Computed values

Formula, Symmetry, Case, experimental value, Functional, Remark, Result
tetragonal PtNi3, "I4/mmm, tetragonal", "(100) surface plane, 9.0 Å slab", -, hybrid DFT (HSE06), -, calculated VBM–CBM gap 0.0 eV
rhombohedral CaMgAu2, "R-3m, rhombohedral", "(10-10) surface plane, 9.4 Å slab", -, DFT (r2SCAN), -, nearest-neighbor distance averaged over all atoms 2.782 Å; distance between the top and bottom atomic planes of the slab 7.882 Å; shortest interatomic contact 2.618 Å
monoclinic Au4Cu2Zn3, "C2/m, monoclinic", "(001) surface plane, 11.8 Å slab", -, DFT (r2SCAN), -, nearest-neighbor distance averaged over all atoms 2.641 Å; distance between the top and bottom atomic planes of the slab 9.676 Å; shortest interatomic contact 2.634 Å
VCu5Al2, Pmmm, "neutral Cu vacancy (next to 4 Al, 2 Cu and 2 V), 32-atom cell", -, DFT (LDA), -, density of states N(E) averaged over approximately EF ± 0.4 eV 0.458 states/eV per atom; total magnetic moment per cell 0.000 μ_B; highest spin moment of any atom 1.530 μ_B
rhombohedral IGZO, "R3m, rhombohedral", "B on the Ga site, sublattice concentration 1/4", "undoped InGaZnO4 (R-3m): band gap = 3.27 eV (powder, optical gap)", hybrid DFT (HSE06), -, calculated widest gap in the density of states around EF 2.465 eV; calculated ε(lowest unoccupied) − ε(highest occupied) 2.465 eV
tetragonal ordered MgSe0.5S0.5, "P-4m2, tetragonal", -, -, MS1, -, mixing energy relative to MgSe and MgS in the F-43m structure 8.557 meV/atom
tetragonal YMn2Ge2, "I4/mmm, tetragonal", "(100) surface plane, 7.8 Å slab", -, hybrid DFT (HSE06), -, magnetization M 1.4 Bohr magnetons per atom
CaPtPdGa2, P4/nmm, "(100) surface, 6.1 Å film", -, hybrid DFT (HSE06), -, work function Φ 3.6 eV
VMoN, P4/nmm, "(100) surface, 4.3 Å film", -, DFT (PBEsol), -, work function Φ 4.1 eV
β-barium orthotitanate, -, "Si on the Ti site, sublattice concentration 1/4", -, DFT (PBEsol), -, substitutional energy 0.3 eV
Sc5RhGa4, P4/mmm, -, -, GAM, doubtful, density of states N(E) averaged over approximately EF ± 0.2 eV 0.500 states/eV per atom
orthorhombic TiPd martensite, -, "(100) surface plane, 6.8 Å slab", -, HSE12s, -, work function Φ 4.0 eV
triclinic Cd3Zn13Au2Se12Te6, "P1, triclinic", dopants close together, -, hybrid DFT (HSE06), -, calculated widest gap in the density of states around EF 1.023 eV; calculated ε(lowest unoccupied) − ε(highest occupied) 0.619 eV
cubic AuCu4In, "F-43m, cubic", "Pb on the In site, sublattice concentration 1/4", -, DFT (r2SCAN), -, density of states N(E) averaged over approximately EF ± 0.4 eV 0.337 states/eV per atom
tetragonal Ni2HfGe2, "I4/mmm, tetragonal", "neutral antisite Ge on the Ni sublattice, 25 atoms per supercell, pure elements as reference", -, DFT (PBEsol), -, ΔEf 2.1 eV
Ru3Co2Ni, P3m1, "(11-20) surface, 6.6 Å film", -, DFT (PBEsol), -, specific surface energy 3.2 J m⁻²
Ca2Cu2Ga, -, "(100)-oriented film, about 8 Å thick, with barium in place of the outermost calcium", -, hybrid DFT (HSE06), -, work function Φ 2.2 eV
rhombohedral Mo3S4, "R-3, rhombohedral", "F on the S site (4-fold site), sublattice concentration 1/16", -, DFT (PBEsol), -, substitutional energy -0.6 eV
monoclinic Ca2Mg3Au2Ga, "Cm, monoclinic", -, -, DFT (r2SCAN), -, enthalpy of formation -0.6 eV atom⁻¹
monoclinic ordered Hf0.5Zr0.5S2, "C2/c, monoclinic", "two-dimensional (2D) nanosheet, 2-layer stack", -, rev-vdW-DF2, -, valence band maximum below the vacuum level 6.6 eV
Cs2WClBr5, I4mm, "K substituting for Cs, 1 in 8", -, DFT (r2SCAN), -, density of states N(E) averaged over approximately EF ± 0.4 eV 0.847 states/eV per atom
tetragonal BaNb4O6, "P4/mmm, tetragonal", "Pb on the Nb site (5-fold site), doped with 12.5% lead", -, r2SCAN+SOC, -, density of states N(E) averaged over approximately EF ± 0.4 eV 0.218 states/eV per atom
monoclinic ordered In0.75Ga0.25S, "Pm, monoclinic", "Te on the S site (site 4 of 4), sublattice concentration 1/16", -, hybrid DFT (HSE06), -, lattice parameter along the a axis 5.139 Å; b-axis lattice constant 3.899 Å; length of lattice vector c 10.30 Å; average bond length at the dopant site (3 nearest neighbors) 2.736 Å; relative change in volume per atom 3.171 %
MnPd4Cu2Ni2, Imm2, -, -, MACE-MPA-0 (machine-learned potential), -, enthalpy of formation -0.1 eV atom⁻¹